Simulation summary

Mg2SeS (P4/nmm), 2 + 2 superlattice
functional: DFT (PBE)
volume per atom: 19.9 A^3/atom

2H-aluminum phosphide
functional: GFN1-xTB (tight binding)
volume per atom: 21.5 A^3/atom

ordered Sn0.5Si0.5O2 (P-421m)
functional: rigid-ion Morse (force field)
volume per atom: 10.1 A^3/atom

Cd4AsPCl2 (Pm), 1 + 1 superlattice
functional: DFT (PBE)
volume per atom: 30.7 A^3/atom

cubic CsGeBr3 (Pm-3m)
functional: DFT (PBEsol)
volume per atom: 32.6 A^3/atom

ordered Al0.5Ga0.5P (P3m1), 1:1 superlattice
functional: PW91
volume per atom: 21.1 A^3/atom

ordered Cd0.5Zn0.5Se0.5Te0.25S0.25 (P3m1), 2:2 superlattice
functional: MACE-MPA-0+D3(BJ) (machine-learned potential)
volume per atom: 26.3 A^3/atom

B-α cesium tin iodide
functional: PET-OMat-S+D3(BJ) (machine-learned potential)
volume per atom: 47.7 A^3/atom
experimental value: CsSnI3 (Pnma): volume = 43.59 Å³/atom (300 K, diffraction)